{"formula": "C1 Ge3 Si4", "sg": "P4̄3m, cubic", "xc": "PET-MAD-S 1.6 (machine-learned potential)", "volume [Å³ per atom]": 18.0}
{"formula": "alpha-ZrSi", "sg": "Pnma", "xc": "PET-OMAD-S (machine-learned potential)", "volume [Å³ per atom]": 17.3, "experimental value": "volume 17.41 Å³/atom (diffraction)"}
{"formula": "Ge1 Si1 Ti1", "sg": "F222, orthorhombic", "xc": "CHGNet 0.3.0 (machine-learned potential)", "volume [Å³ per atom]": 15.2}
{"formula": "Ag1 Cu2 Sn1", "sg": "Ama2, orthorhombic", "xc": "PET-OMat-S (machine-learned potential)", "volume [Å³ per atom]": 16.3}